When In2GaB3N6 in P-6 is calculated with HSE06@PBE, the calculated band gap is 2.90 eV.
When a (0 1 0)-oriented surface of orthorhombic NiSi (nickel monosilicide) in Pmmn, orthorhombic (11.5 Å thin film) is calculated with vdW-DF2, the work function is 4.70 eV. In experiments on NiSi (Pnma), the work function is 4.82 eV.
We ran r²SCAN on the (11-20) surface of CuPt-ordered AlGaAs2 in R3m (6.0 Å film) and found that its ionization potential is 5.44 eV.
When hcp hafnium is calculated with r²SCAN, the density of states within about 0.4 eV of the Fermi level is 0.782 states/eV per atom.
When a sheet of Ga2SeS in R3m (3 layers) is calculated with PBE+D3(BJ) (remark: doubtful), the electron affinity is 4.50 eV.
We ran PBE on a (11-20)-oriented surface of trigonal LaBiS₃ in P3m1, trigonal (4.6 Å thin film) and found that its ionization potential is 5.49 eV.
When a (1 1 1)-oriented surface of L12 AuCu₃ in Pm-3m, cubic (6.6 Å thin film) is calculated with PBE+D3(BJ), the work function is 4.83 eV.
When hexagonal LuThAl₆ in P-6m2, hexagonal is calculated with r²SCAN, the density of states within about 0.4 eV of the Fermi level is 0.286 states/eV per atom, the shear modulus (Hill average) is 49.73 GPa, the Young's modulus (Hill average) is 124.6 GPa, the Poisson's ratio (Hill average) is 0.253, the longitudinal speed of sound in a polycrystal is 5.050 km/s and the transverse speed of sound in a polycrystal is 2.903 km/s.
We ran PET-OMat-S (machine-learned potential) on a (1 1 0)-oriented surface of tetragonal ZnCl₂ (zinc chloride) in I-42d, tetragonal (5.8 Å thin film) and found that its surface energy is 0.15 J/m².
We ran PBE on tetragonal Hf₂TaC₃ in I4/mmm, tetragonal and found that its energy of formation is -0.90 eV per atom.
We ran LDA on the (110) surface of K in Im-3m (14.8 Å film) and found that its calculated band gap is 0.00 eV. As measured, bulk K (Im-3m) has a band gap of 0 eV (a metal, no gap).
When orthorhombic OsRuB₄ in Pmm2, orthorhombic is calculated with r²SCAN, the density of states within about 0.2 eV of the Fermi level is 0.190 states/eV per atom.
When tetragonal K₂PtCl₄ (potassium tetrachloroplatinate) in P4/mmm, tetragonal is calculated with PBE, the lattice constant a is 7.090 Å and the lattice constant c is 4.232 Å. In the lab, it shows a = 6.981, c = 4.105 Å (single crystal, 120 K, X-ray diffraction).
When a thin (110)-oriented layer of GaN (gallium nitride) (t ≈ 8 Å, outermost Ga atoms replaced with B) is calculated with LAK, the electron affinity is 4.83 eV.
We ran MACE-MPA-0 (machine-learned potential) on orthorhombic CoLiO₄ in Cmmm, orthorhombic (remark: doubtful: it relaxed to a cell whose proportions differ from the given one's by over 8%) and found that its volume is 10.5 Å³ per atom.
We ran PBEsol on a neutral Ga-on-P antisite (site 2 of 5) in Ga4Al2P5As in Pmm2 (48-atom cell) and found that its mean outward shift of the defect site's first shell of neighbours is 0.083 Å and its largest shift of a host atom is 0.091 Å.